Computed values

Q: What does r2SCAN give for TiHfSi2O8 (C222) ([010] axis strained uniaxially by -2.25%) (remark: without LO-TO splitting)?
A: The highest phonon wavenumber at q = 0 (without LO–TO splitting) is 914 1/cm.

Task: estimate the GW (G₀W₀@r²SCAN) result for rock-salt cadmium sulfide (Fm-3m) (uniaxial strain ∥ [110]: +1%, transverse dimensions constant).
Answer: computed lowest direct band-gap energy E_dir 2.631 eV
When unstrained CdS (P63mc) is measured, the band gap is 2.42 eV.

Q: What does WC give for NbHf2SiC4 (P3m1) (on the lattice of NbTi2SiC4)?
A: The DOS near EF (about ±0.2 eV) is 0.361 states/eV per atom.

Q: What does PBEsol give for CsIrTe2 (P63/mmc) (remark: doubtful)?
A: The average high-frequency dielectric constant is 13.05 and the direction-averaged n(0) is 3.613.

Task: estimate the PBEsol result for PbSi3CGe3 (Amm2) (+2.25% biaxial strain parallel to (010), zero out-of-plane strain).
Answer: lowest zone-center optical phonon frequency (negative if imaginary) 45.73 1/cm

Q: What does PBEsol give for CdPbP2 (I-42d)?
A: The bulk modulus is 57 GPa.

Task: estimate the LDA result for AlGa2BSb4 (P3m1).
Answer: average volume per atom 25.4 Å³/atom

Q: What does vdW-DF3-opt2 give for Mg4IrCu (I422)?
A: The enthalpy of formation is -0.28 eV/atom.

Q: What does PBEsol give for ZrIr2In (Fm-3m) (remark: without LO-TO splitting)?
A: The highest phonon wavenumber at q = 0 (without LO–TO splitting) is 188 1/cm.

Task: estimate the PBEsol result for Hg3STeSe (P21).
Answer: polycrystalline shear wave velocity 1.330 km/s and Debye temperature from elastic wave velocities 144.7 K

Task: estimate the revTPSS result for WV3Ta2 (R-3m).
Answer: average volume per atom 15.3 Å³/atom

Task: estimate the PET-MAD-S 1.6 (machine-learned potential) result for Ti2Au2In3Ga (Fmmm).
Answer: G_Hill 34.97 GPa, Young's modulus (Voigt–Reuss–Hill average) 93.37 GPa, ω_max(Γ) of the simulation cell 235.2 1/cm, E_mix (ref. TiAuIn2 and TiAuGa2, both P4/mmm) 24.73 meV atom⁻¹, Poisson's ratio (Voigt–Reuss–Hill average) 0.335 and vL (polycrystal) 3.718 km/s